DFT results

Calculations on a neutral Sn-site vacancy ($\mathrm{V_{Sn}}$) in SnHgAg$_{2}$S$_{3}$Te (Cm) (supercell size: 32 atoms) with r²SCAN50 yield a calculated width of the largest electronic gap close to E$_{F}$ of 3.406 eV and a calculated gap between the highest occupied and lowest unoccupied levels of 3.406 eV.

With HSE, we obtain for neutral antisite Zn on the Mg sublattice ($\mathrm{Zn_{Mg}}$) (site 2 of 2) in ordered Mg$_{0.5}$Zn$_{0.5}$O (P-42$_{1}$m) (supercell size: 32 atoms) a calculated width of the largest electronic gap close to E$_{F}$ of 3.465 eV and a calculated gap between the highest occupied and lowest unoccupied levels of 3.465 eV. In experiments on Mg0.5Zn0.5O (alloy, P63mc), the band gap is 4.5 eV (film).

Calculations on Sn$_{2}$Ge$_{5}$Se$_{3}$Te$_{4}$ (P1) with PBE0 yield a calculated width of the largest electronic gap close to E$_{F}$ of 0.653 eV and a calculated gap between the highest occupied and lowest unoccupied levels of 0.653 eV.

Calculations on a neutral Si vacancy in Hg4SiSe6 (Cc) (44-atom cell) with HSE yield a calculated width of the largest electronic gap close to E$_{F}$ of 0.829 eV and a calculated gap between the highest occupied and lowest unoccupied levels of 0.829 eV.

Calculations on a 2D slab of Co$_{2}$TeO$_{3}$Cl$_{2}$ with HISS yield a calculated width of the largest electronic gap close to E$_{F}$ of 3.888 eV, a calculated gap between the highest occupied and lowest unoccupied levels of 3.888 eV and a maximum local spin moment of 2.674 μB.

Calculations on a neutral Al interstitial in LiAgAl2S4 (I-4) (32-atom cell) with SOGGA yield a calculated width of the largest electronic gap close to E$_{F}$ of 1.076 eV and a calculated gap between the highest occupied and lowest unoccupied levels of 0.000 eV.

Calculations on a neutral Hg-site vacancy ($\mathrm{V_{Hg}}$) in HgCd$_{2}$Se$_{3}$ (P2$_{1}$) (supercell size: 24 atoms) with HSE yield a calculated width of the largest electronic gap close to E$_{F}$ of 1.044 eV and a calculated gap between the highest occupied and lowest unoccupied levels of 0.000 eV.

With HSE, we obtain for a 2D slab of Ga$_{2}$RaBr$_{6}$ a calculated width of the largest electronic gap close to E$_{F}$ of 4.495 eV and a calculated gap between the highest occupied and lowest unoccupied levels of 4.495 eV.

Calculations on a Ti substitutional on Sc ($\mathrm{Ti_{Sc}}$) in CuScRa$_{2}$O$_{4}$ (P4/mmm) (site fraction 1/4) with GGA-PBEsol yield a calculated width of the largest electronic gap close to E$_{F}$ of 2.139 eV and a calculated gap between the highest occupied and lowest unoccupied levels of 0.000 eV.

With GGA-PBEsol, we obtain for Tl$_{2}$Cd$_{4}$Ag$_{2}$S$_{7}$Cl (Cm) (short dopant–dopant distance) a calculated width of the largest electronic gap close to E$_{F}$ of 0.477 eV and a calculated gap between the highest occupied and lowest unoccupied levels of 0.144 eV.

With r²SCAN, we obtain for BiBaLi (P6$_{3}$/mmc) a calculated width of the largest electronic gap close to E$_{F}$ of 0.993 eV and a calculated gap between the highest occupied and lowest unoccupied levels of 0.993 eV.

Calculations on a Cr substitutional on Cd ($\mathrm{Cr_{Cd}}$) in CdAs$_{2}$ (I4$_{1}$22) (site fraction 1/16) with HSE yield a calculated width of the largest electronic gap close to E$_{F}$ of 0.806 eV, a calculated gap between the highest occupied and lowest unoccupied levels of 0.806 eV, a net spin magnetic moment per cell of 4 μB and a maximum local spin moment of 3.808 μB. Experimentally, undoped CdAs2 (tetragonal, I4122) has a band gap of 1.0 eV.

With HSE, we obtain for an I substitutional on S ($\mathrm{I_{S}}$) (site 3 of 4) in a sheet of ReWS$_{4}$ (site fraction 1/24) (remark: doubtful: a missing or small moment may come from starting with too little spin, or none) a calculated width of the largest electronic gap close to E$_{F}$ of 0.926 eV and a calculated gap between the highest occupied and lowest unoccupied levels of 0.000 eV.

With LDA, we obtain for a neutral Tl-site vacancy ($\mathrm{V_{Tl}}$) in TlLiNa$_{2}$Cl$_{6}$ (R3) (supercell size: 40 atoms) (remark: doubtful) a calculated width of the largest electronic gap close to E$_{F}$ of 1.346 eV.

With PBEsol0, we obtain for a neutral native Se interstitial ($\mathrm{Se_{i}}$) in ordered Cd$_{0.125}$Hg$_{0.125}$Zn$_{0.75}$Se (P-42m) (supercell size: 32 atoms) a calculated width of the largest electronic gap close to E$_{F}$ of 1.935 eV and a calculated gap between the highest occupied and lowest unoccupied levels of 1.935 eV.

Calculations on an In substitutional on Hg ($\mathrm{In_{Hg}}$) in stannite HgCu$_{2}$GeS$_{4}$ (site fraction 1/4) with HSE yield a calculated width of the largest electronic gap close to E$_{F}$ of 0.853 eV and a calculated gap between the highest occupied and lowest unoccupied levels of 0.000 eV. In experiments on undoped HgCu2GeS4 (high-temperature orthorhombic, Pmn21), the band gap is 1.6 eV.

Calculations on a Pb substitutional on Cd ($\mathrm{Pb_{Cd}}$) (site 4 of 4) in ordered Mg$_{0.2}$Cd$_{0.8}$S$_{0.6}$Se$_{0.4}$ (Cm) (site fraction 1/16) with HSE yield a calculated width of the largest electronic gap close to E$_{F}$ of 1.744 eV and a calculated gap between the highest occupied and lowest unoccupied levels of 1.744 eV.

Calculations on rock-salt BaO (Fm-3m) with DD-r²SCANH yield a calculated width of the largest electronic gap close to E$_{F}$ of 4.091 eV and a calculated gap between the highest occupied and lowest unoccupied levels of 4.091 eV. Measurements on it find a band gap of 4.2 eV (single crystal).

Calculations on a Bi substitutional on Ta ($\mathrm{Bi_{Ta}}$) in B-Ta$_{2}$O$_{5}$ (site fraction 1/8) with HSE yield a calculated width of the largest electronic gap close to E$_{F}$ of 3.268 eV and a calculated gap between the highest occupied and lowest unoccupied levels of 3.268 eV. Experiment gives undoped Ta2O5 (phase not stated) a band gap of 4.2 eV (300 K).

With optB88-vdW, we obtain for a vanadium substitutional on Mg in wurtzite MgTe (site fraction 1/18) (remark: doubtful) a calculated width of the largest electronic gap close to E$_{F}$ of 1.045 eV. As measured, undoped MgTe (β, wurtzite, P63mc) has a band gap of 3.49 eV (direct).

Calculations on CoK$_{2}$F$_{2}$Br$_{2}$ (C2/m) with HSE yield a calculated width of the largest electronic gap close to E$_{F}$ of 4.676 eV, a calculated gap between the highest occupied and lowest unoccupied levels of 4.676 eV and a maximum local spin moment of 2.715 μB.

With DD-r²SCANH, we obtain for B5N2PAs2 (Cm) a calculated width of the largest electronic gap close to E$_{F}$ of 1.520 eV and a calculated gap between the highest occupied and lowest unoccupied levels of 1.520 eV.

Calculations on kesterite SnZnCu$_{2}$S$_{4}$ with r²SCANh yield a calculated width of the largest electronic gap close to E$_{F}$ of 1.150 eV and a calculated gap between the highest occupied and lowest unoccupied levels of 1.150 eV.

Calculations on a neutral native Al interstitial ($\mathrm{Al_{i}}$) in AlGa$_{6}$AsSb$_{6}$ (Imm2) (supercell size: 28 atoms) with HSE yield a calculated width of the largest electronic gap close to E$_{F}$ of 0.394 eV and a calculated gap between the highest occupied and lowest unoccupied levels of 0.000 eV.